{"compound": "YMg3Si2", "space_group": "P6/mmm", "system": "at 0.5 GPa", "method": "PBEsol", "lattice parameter along the a axis [Å]": 5.694, "c-axis lattice parameter [Å]": 4.276, "D_calc [g/cm³]": 3.014, "mean nearest-neighbour distance [Å]": 2.795, "distance from magnesium to the closest atom in its first coordination shell [Å]": 2.697, "maximum first-shell Mg–neighbour separation r_max [Å]": 2.847}
{"compound": "SnGe₃", "space_group": "#160", "system": "uniaxial strain ∥ [0001]: +2%", "method": "PBE", "V/N [Å^3/atom]": 27.6}
{"compound": "Zr₃O", "space_group": "#167", "method": "SevenNet-0 (machine-learned potential)", "V/N [Å^3/atom]": 18.3, "lab value": "volume 17.83 Å³/atom (diffraction)"}
{"compound": "cubic perovskite barium titanium oxide", "system": "(001) biaxial strain, ε = +1%", "method": "PBE", "theoretical band gap [eV]": 1.70, "lab value": "unstrained BaTiO3 (Pm-3m): band gap 3.41 eV (thermal gap from high-temperature equilibrium conductivity (above 600 C), conductivity minimum vs PO2)"}
{"compound": "Cs2PbGeI6", "space_group": "Fm-3m", "system": "+2% biaxial strain in the (001) plane", "method": "PBEsol", "D_calc [g/cm³]": 4.756, "mean nearest-neighbour distance [Å]": 3.233, "distance from iodine to the closest atom in its first coordination shell [Å]": 2.904, "maximum first-shell I–neighbour separation r_max [Å]": 3.185, "strain perpendicular to the (001) plane [%]": -0.481}
{"compound": "WS3", "space_group": "P-421m", "method": "PBE+D3(BJ)", "theoretical E_g (direct) [eV]": 1.125}
{"compound": "ZB indium(III) phosphide", "system": "+2% equibiaxial strain in (001), other strain components zero", "method": "PBE+D4", "average electron effective mass [m_e]": 0.03, "lab value": "unstrained InP (F-43m): electron mass 0.079 m_e (298 K, density-of-states)"}
{"compound": "Sn₄S₂SeTe", "space_group": "#6", "method": "optB86b-vdW", "formation energy per atom [eV atom⁻¹]": -0.48}
{"compound": "NaAgO2", "space_group": "C2/m", "system": "+3% shear strain between [010] and [100]", "method": "vdW-DF-C09", "remark": "without LO-TO splitting", "highest optical phonon frequency at Γ [cm-1]": 559}
{"compound": "wurtzite magnesium telluride", "method": "LDA", "theoretical band gap [eV]": 2.23, "lab value": "band gap 3.49 eV (β, wurtzite, direct)"}
{"compound": "CaF2", "space_group": "Fm-3m", "system": "-1% biaxial strain in the (001) plane", "method": "PBEsol", "frequency of the lowest Γ-point optical mode (negative values denote imaginary frequencies) [cm-1]": 263.5, "direction-averaged optical dielectric constant": 2.323, "lab value": "unstrained CaF2 (Fm-3m): electronic permittivity 2.04"}
{"compound": "Bi₂Ba₂O₅", "space_group": "#14", "system": "(001) biaxial strain, ε = +2.4%", "method": "BLYP", "average electron effective mass [m_e]": 0.55}
{"compound": "wurtzite CdSe", "space_group": "P63mc", "method": "PET-MAD-S 1.6 (machine-learned potential)", "frequency of the lowest Γ-point optical mode (negative values denote imaginary frequencies) [cm-1]": 40.15}
{"compound": "Co₂Y₃Ge₂", "space_group": "#57", "method": "PBE", "V/N [Å^3/atom]": 19.5}
{"compound": "NaZnO4", "space_group": "P2/m", "system": "+0.75% uniaxial strain along [010]", "method": "LDA", "DOS within ~0.2 eV of E_F [states/eV per atom]": 0.719, "strain energy per atom [meV/atom]": 0.234, "tension-positive uniaxial stress [GPa]": 0.563}
{"compound": "In2Ga3Al3N8", "space_group": "Pm", "system": "-3% biaxial strain in the (001) plane, other dimensions held", "method": "PBEsol", "harmonic mean of the directional hole effective masses [m_e]": 0.628, "strain energy per atom [meV/atom]": 30.41, "half-trace of the in-plane stress tensor (compression negative) [GPa]": -14.21}